Compound  Symmetry  Case  Theory  Remark  Result  measured
clinopyroxene MgGeO3  C2/c  -  HSE06  -  calculated widest gap near the Fermi level 4.637 eV; calculated gap between filled and empty levels 4.637 eV  MgGeO3 (Pbca): optical gap = 5.68 eV (polycrystal, 295 K, diffuse reflectance)
RbBrF₂  R3̄m  -  PBEsol  -  mean electron mass 1.08 m_e  -
(100) Li₂SrGeS₄ surface  I4̄2m  6.5 Å film  HSE06  -  calculated band gap 4.0 eV  bulk Li2SrGeS4 (tetragonal, I-42m): band gap = 3.75 eV
TaNbC2  P-6m2  Si substituting for C (next to 3 Nb and 2 Ta), 1 in 16  r2SCAN+SOC  doubtful  density of states within about 0.4 eV of the Fermi level 0.362 states/eV per atom  -
Ba₂IrCuO₆ (barium iridium copper oxide)  I4/m  potassium substituting for barium (K_Ba), 1 in 6  HISS  not the ground state  net spin moment of the cell 13 μB; largest spin moment on one atom 1.516 μB  -
ordered Mg₀.₄Hg₀.₆Te₀.₅S₀.₃Se₀.₂  C2  -  PET-OMAD-S+D3(BJ) (machine-learned potential)  -  volume 28 Å³/atom  -
(100) InGaNSb surface  Pmn2₁  5.7 Å film  HSE06  -  ionization energy 5.4 eV  -
MgNiP  P63/mmc  Se substituting for P, 1 in 8  r2SCAN  -  lattice constant a 3.757 Å; lattice constant c 7.390 Å; mean distance from the doped site to its 3 nearest neighbours 2.266 Å; change in volume per atom 1.415 %  -
(110) Cs₂GeBr₆ surface  Fm3̄m  7.5 Å film  HSE03  -  ionization energy 7.0 eV  -
PdZrMoSe₆ (palladium zirconium molybdenum selenide)  Cm  neutral selenium vacancy defect (Vac_Se) (site 4 of 6), 27-atom cell  r2SCAN+SOC  -  density of states within about 0.4 eV of the Fermi level 0.317 states/eV per atom  -
SnGe5  Pmm2  neutral Ge vacancy (site 7 of 7), 24-atom cell, Sn-rich  LDA  -  defect formation energy 2.3 eV  -
HgAl₃GaSb₄Te  Pm  -  SevenNet-l3i5 (machine-learned potential)  -  volume 31 Å³/atom  -
Pd₂NiTe₄ (palladium nickel telluride)  C2/m  -  r2SCAN  -  density of states within about 0.2 eV of the Fermi level 0.517 states/eV per atom  -
CaSn₄Se₆ (calcium tin selenide)  -  slab model of the (100) surface, about 9 Å thick (on the ordered crystal's own axes), with S for the outermost Se  rev-vdW-DF2  -  work function 4.9 eV  -
(010) MgHg₂SSe₂ surface  Cmc2₁  10.9 Å film  LDA  -  ionization energy 5.8 eV  -
Pt-Ni-Al compound PtNiAl₃  P2₁/m  -  r2SCAN  -  lattice constant a 5.052 Å; lattice constant b 4.116 Å; lattice constant c 7.106 Å; density 7.523 g/cm³; mean distance to the nearest neighbour 2.443 Å; β of the conventional cell 90.08 °  -